DFT results

formula; space group; system; theory; result; experimental value
Sn2SeS; Pmc21; temperature: 900, bands: hse06, carriers: holes, doping: 19; AMSET without the carriers' screening of phonons (r²SCAN's bands fitted to HSE06's, with spin-orbit coupling); "ratio of POP to total scattering rate for holes in the pristine crystal at T = 900 K 90 %; intrinsic hole–polar-phonon scattering rate at 900 K 160.4 per ps; AMSET thermopower at 900 K for 10¹⁹ cm⁻³ hole doping 339 μV K⁻¹"; -
CoGa4N5; P3m1; -; GGA-PBEsol; E_f -0.44 eV per atom; -
GeSe; #63; -; r²SCAN+rVV10; bulk modulus 29 GPa; GeSe (Pnma): bulk modulus 37.9 GPa
CsAu3S2; #164; -; r²SCAN; mean atomic volume 30.1 Å^3/atom; volume 28.11 Å³/atom (diffraction)
Ca2Pt3O8; R-3m; temperature: 300; Boltzmann equation in r²SCAN; "average κL at 300 K (BTE, r2SCAN) 26.97 W/m·K; smallest eigenvalue of the κL tensor at 300 K (r2SCAN-BTE) 16.05 W/m·K; ratio of maximum to minimum directional lattice thermal conductivity at 300 K from the Boltzmann transport equation with the r2SCAN functional 2.02; r2SCAN BTE mode-averaged phonon linewidth normalized by frequency at 300 K 0.65 %; fractional contribution of intermode tunnelling to κph at T = 300 K from the phonon Boltzmann equation in r2SCAN 0.82 %"; -
ZrNiGe half-Heusler; -; -; HSE; calculated direct band gap 1.42 eV; -
Li6Mg7Ni12Ta2O27; P-3m1; -; r²SCAN+U; bulk modulus 165 GPa; -
Y3CP; C2/m; -; r²SCAN; "shear modulus G 47 GPa; modulus of elasticity in tension 116 GPa"; -